{"compound": "BiSbTe3", "space_group": "R3m", "system": "sheet, 1 layer", "method": "r²SCAN+D3(BJ)", "calculated smallest direct gap [eV]": 1.191}
{"compound": "Al2SeS", "space_group": "Pmn21", "system": "(100) surface, 9.4 Å film", "method": "DFT (LDA)", "calculated smallest direct gap [eV]": 1.243}
{"compound": "In5GaAs6", "space_group": "Cm, no. 8", "system": "(010) slab, 13.0 Å film", "method": "DFT (PBE)", "surface energy [J/m2]": 0.46}
{"compound": "aluminum antimonide", "system": "(110) slab, 13.2 Å film", "measured": "ionisation energy 5.22 eV ((110) face)", "method": "LAK", "ionization potential [eV]": 5.02}